Calculated properties

At the hybrid DFT (HSE06) level, Cu3Nb2O8 (P-1) (remark: not the ground state; doubtful) shows a calculated max. energy gap near EF of 2.928 eV. In the lab, Cu3Nb2O8 (P-1) shows a band gap of 2.5 eV (film, 145 nm, 295 K, UV-vis absorption edge).

According to hybrid DFT (HSE06), the (110) surface of RuPtNi2Al2 (P4mm) (5.9 Å film) (remark: doubtful: it includes the strain energy of another functional's geometry) has a surface energy σ of 1.98 J m⁻².

At the Stillinger-Weber (force field) level, Hg5SeTe4 (I-4) shows a Hill shear modulus of 15.12 GPa, a Young's modulus E in the Hill approximation of 40.69 GPa, an elastic modulus C11 of 61.60 GPa, an elastic modulus C12 of 33.88 GPa, an elastic modulus C13 of 36.47 GPa and an elastic modulus C33 of 59.08 GPa.

At the HLE17 level, a neutral gold vacancy defect (Vac_{Au}) in MgAu₂O₄ (C2/c) (28 atoms/cell) shows a net spin magnetisation per cell of 3 μB and a highest spin moment of any atom of 0.775 μB.

According to HSEsol, Y₄InGa₃Al₈ (I4/mmm) has a calculated VBM–CBM gap of 0.00 eV.

At the hybrid DFT (HSE06) level, the (100) surface of SrCuMnGe2 (I-4m2) (8.4 Å film) shows a work function Φ of 3.89 eV.

According to DFT (PBEsol), a neutral Li interstitial in B5N4P (Imm2) (70-atom cell, from the pure elements) (remark: doubtful: the cell isn't fully relaxed) has a defect formation enthalpy ΔHf of 4.59 eV.

According to DFT (PBEsol), a silicon-on-palladium substitution (Si_{Pd}) in TaPd₂ (Immm) (1 in every 18 substituted) has a density of states N(E) averaged over approximately EF ± 0.4 eV of 0.533 states/eV per atom.

At the hybrid DFT (HSE06) level, a strontium-on-rubidium substitution (Sr_{Rb}) in RbF₂ (I4/mmm) (1 in every 8 substituted) (remark: doubtful: it includes the strain energy of another functional's geometry) shows a substitution energy E_sub of -6.40 eV.

At the DFT (r2SCAN) level, a sheet of NbW2MoS8 (Pm) (1 layer) (remark: doubtful: it includes the strain energy of another functional's geometry) shows an enthalpy of formation of -1.00 eV atom⁻¹.

According to DFT (PBEsol), the (101) surface of Tl2WBr6 (I4/m) (17.6 Å film) has a surface energy σ of 0.07 J m⁻².

At the DFT (r2SCAN) level, a neutral zirconium vacancy defect (Vac_{Zr}) (site 2 of 3) in Zr₅TiN₆ (C2/m) (36 atoms/cell) shows a density of states N(E) averaged over approximately EF ± 0.4 eV of 0.322 states/eV per atom.

According to hybrid DFT (HSE06), a neutral scandium vacancy defect (Vac_{Sc}) in Sc₂IrCo₃ (R-3m) (24-site supercell, all Δμ = 0 relative to the elemental phases) (remark: doubtful: it includes the strain energy of another functional's geometry) has a defect formation enthalpy ΔHf of -8.32 eV.

According to DFT (PBEsol), a (110)-oriented ordered IrIn₀.₂Ga₀.₈ surface (P4/mmm) (t_film = 4.2 Å) has a density of states N(E) averaged over approximately EF ± 0.2 eV of 0.843 states/eV per atom.

At the SevenNet-0 (machine-learned potential) level, a (10-11)-oriented InCrO₃ surface (R-3) (t_film = 8.6 Å) shows a surface energy σ of 1.50 J m⁻².

At the DFT (r2SCAN) level, Ti₄Fe (I4/m) shows a unit-cell parameter a of 7.148 Å, a length of lattice vector c of 2.999 Å, a density of 5.360 g/cm^3, a nearest-neighbor distance averaged over all atoms of 2.551 Å and a minimum distance between any two atoms of 2.551 Å.